First-principles data

Q: What does DFT (r2SCAN) give for monoclinic Ca<sub>2</sub>Pt<sub>2</sub>In(11-1) surface in C2/c?
A: The specific surface energy is 0.95 J/m².

Measurements on YVO2(SeO3)2 (Aem2) find a band gap of 2.7 eV (powder, UV-vis diffuse reflectance). Measurements on YVO2(SeO3)2 (phase not stated) find a density of 4.571 g/cm³ (orthorhombic, space group Amb2 setting, X-ray diffraction).
Task: estimate the HSE06+D3 result for orthorhombic YVO<sub>2</sub>(SeO<sub>3</sub>)<sub>2</sub> in Aem2.
Answer: calculated smallest direct band-gap energy E<sub>g</sub>,dir 2.73 eV, bandgap calculated with spin–orbit coupling (SOC) 2.71 eV, mass density 4.71 g/cm3 and E<sub>compound</sub> − E<sub>competing</sub> phases 12 meV/atom